revTPSS run on Fe2(SeO3)3 [P63/m] finished: calculated least direct gap = 1.42 eV
r2SCAN-L run on tetragonal Tl₄PbTe₃ [I4/mcm] finished: volume = 34 Å³ per atom [measured: volume = 31.96 Å³/atom (diffraction)]
optB88-vdW run on B20 CoSi [P2₁3] finished: lattice constant a = 4.441 Å [measured: a = 4.444 Å (B20)]
G0W0@r2SCAN, plus r2SCAN's shift by spin-orbit coupling run on Pd3P2S8 [P-3m1], on the r2SCAN+rVV10 structure finished: calculated band gap = 2.6 eV [measured: band gap = 2.12 eV]
LAK run on monoclinic AuTeI [P2₁/c] finished: calculated band gap = 1.1 eV [measured: optical gap = 0.9 eV (approximate value, spectral reflectance)]
MS2 run on Ba2BiInS5 [Cmc21] finished: calculated band gap = 1.7 eV [measured: optical gap = 1.55 eV (powder, 298 K, diffuse reflectance)]
GGA-PBE run on monoclinic CsBiGeS₄ [P2₁/c] finished: volume = 31 Å³ per atom [measured: volume = 28.72 Å³/atom (153 K, diffraction)]
CAM-B3LYP run on monoclinic NbS₂Cl₂ [C2/m], r2SCAN+rVV10 optimized structure finished: calculated least direct gap = 5.35 eV
MS2 run on monoclinic Pb₂Nb₂O₃(SeO₃)₄ [C2/c] finished: volume = 16 Å³ per atom [measured: volume = 15.45 Å³/atom (293 K, diffraction)]
GGA-PBEsol run on SrBi2Nb2O9 [Cmc21] finished: highest phonon at Γ with LO-TO splitting = 870 cm⁻¹
optB88-vdW run on MnB4 [P21/c] finished: isotropic shear modulus = 232 GPa, isotropic Young's modulus = 539 GPa, isotropic Poisson's ratio = 0.160, elastic constant C11 = 507 GPa, elastic constant C12 = 85.3 GPa, elastic constant C13 = 94.9 GPa
B3LYP run on tetragonal KN3 [I4/mcm] finished: static permittivity = 6 [measured: static permittivity = 6.9]